Simulation summary

* ZrMoSe2Te2 (space group P3m1): SCAN+rVV10 formation energy from the elements -0.67 eV/atom
* Ir2InCd (space group P4/mmm, No. 123): MACE-MPA-0 (machine-learned potential) (remark: without LO-TO splitting) highest phonon wavenumber at q = 0 (without LO–TO splitting) 177 1/cm
* MgPb5ZnTe7 (space group R3m, No. 160), cell parameters taken from MgCd5ZnTe7: HSEsol theoretical bandgap 0.53 eV
* ringwoodite (magnesium orthosilicate), +3% uniaxial deformation along [111]: WC theoretical bandgap 4.73 eV; vs measured: unstrained Mg2SiO4 (forsterite, Pnma): band gap = 7.8 eV
* Ti2TaCu3 (space group Pmmm, No. 47): DFT (PBEsol) formation energy from the elements 0.00 eV/atom
* lithium hydrogen selenide (LiHSe) (space group Ama2, No. 40): DFT (PBEsol) atomic volume 17.6 Å3/atom
* Hf2SnSiO8 (space group Cmm2): PET-OMat-S (machine-learned potential) atomic volume 11.4 Å3/atom
* TaNb3Mo4 (space group Pmmm): DFT (PBEsol) (remark: without LO-TO splitting) highest phonon wavenumber at q = 0 (without LO–TO splitting) 256 1/cm
* CsNa2BN2 (space group I4/mmm): DFT (PBEsol) atomic volume 16.4 Å3/atom
* In2Ga2P2SbAs (space group P2): hybrid DFT (HSE06) highest phonon frequency at q = 0 for the cell used in the calculation 317.0 1/cm, ΔH_mix relative to InGaPAs (P2221) and InGaPSb (P2221) 10.16 meV/atom
* SnTaNbO6 (space group Cm): DFT (LDA) theoretical bandgap 2.09 eV
* ZnPdP (space group F-43m, No. 216): hybrid DFT (HSE06) compression modulus 116 GPa
* Cs2RuBr2Cl4 (space group I4/mmm): DFT (r2SCAN) (remark: doubtful: the run may have ended in a false, metastable or unconverged electronic or spin state) electronic DOS in a window of about ±0.4 eV centered on the Fermi energy 0.354 states/eV per atom, near-EF spin polarization -99.56 %, highest phonon frequency at q = 0 for the cell used in the calculation 309.9 1/cm
* YMn2Zn (space group R3m, No. 160): PET-OMat-S (machine-learned potential) atomic volume 18.6 Å3/atom
* La3In2Si (space group P-3m1, No. 164): DFT (r2SCAN) formation energy from the elements -0.61 eV/atom
* NiPTe (space group P3m1, No. 156): hybrid DFT (HSE06) electronic DOS in a window of about ±0.4 eV centered on the Fermi energy 0.325 states/eV per atom
* CsK2ScP2O8 (space group P-3m1), +2.4% uniaxial strain along [11-20], other dimensions held: DFT (r2SCAN) lowest q = 0 optical phonon frequency ν_opt (minus sign if imaginary) 57.52 1/cm, mean high-frequency relative permittivity 2.833, orientationally averaged refractive index in the long-wavelength limit 1.683
* Mg2CdSc6In3 (space group C2/m, No. 12): DFT (PBEsol) compression modulus 67 GPa
* Hf4PdZn (space group Cmmm): hybrid DFT (HSE06) lowest q = 0 optical phonon frequency ν_opt (minus sign if imaginary) 54.24 1/cm
* ScZr3O (space group Pm-3m): DFT (LDA) electronic DOS in a window of about ±0.2 eV centered on the Fermi energy 0.994 states/eV per atom, VRH shear modulus G 66.11 GPa, polycrystalline Young's modulus (Hill) 170.3 GPa, C11 209.5 GPa, C12 95.73 GPa, C44 73.09 GPa
* Be2Zn2STe3 (space group Pmm2, No. 25): PET-MAD-S 1.6 (machine-learned potential) formation energy from the elements -0.61 eV/atom
* Cs2K2BeAs2 (space group R-3m, No. 166): LDA+SOC CBM effective mass 0.26 mₑ
* ordered Sr0.75Ca0.25O (space group Cmmm, No. 65): DFT (r2SCAN) directionally averaged hole effective mass (harmonic mean) 0.906 mₑ
* Ba3B2Hf3O12 (space group P-62m): hybrid DFT (HSE06) theoretical bandgap 5.31 eV
* CuBr3 (space group R-3m, No. 166), cell parameters taken from AgBr3: DFT (r2SCAN) (remark: without LO-TO splitting) highest phonon wavenumber at q = 0 (without LO–TO splitting) 146 1/cm
* HfSnO4 (space group Cmmm, No. 65), under biaxial strain of -0.75% in the (100) plane: TASK theoretical bandgap 4.02 eV
* PdSnF6 (space group R-3m): PET-MAD-S 1.6 (machine-learned potential) (remark: without LO-TO splitting) highest phonon wavenumber at q = 0 (without LO–TO splitting) 547 1/cm
* Cu2Te2S (space group C2/m, No. 12), under biaxial strain of -3% in the (001) plane: DFT (r2SCAN) atomic volume 22.2 Å3/atom
* CaPbScIn (space group F-43m, No. 216): hybrid DFT (HSE06) compression modulus 49 GPa
* ZnBiI (space group Cmcm, No. 63), +1.6% uniaxial deformation along [001]: MACE-MPA-0+D3(BJ) (machine-learned potential) (remark: without LO-TO splitting) highest phonon wavenumber at q = 0 (without LO–TO splitting) 170 1/cm
* CdSe (space group Fm-3m), +2% biaxial strain in the (001) plane: hybrid DFT (HSE06) atomic volume 23.6 Å3/atom; vs measured: unstrained CdSe (P63mc): volume = 28.05 Å³/atom (diffraction)
* MnZnSn2O6 (space group R3, No. 146): PBEsol+SOC theoretical bandgap 0.00 eV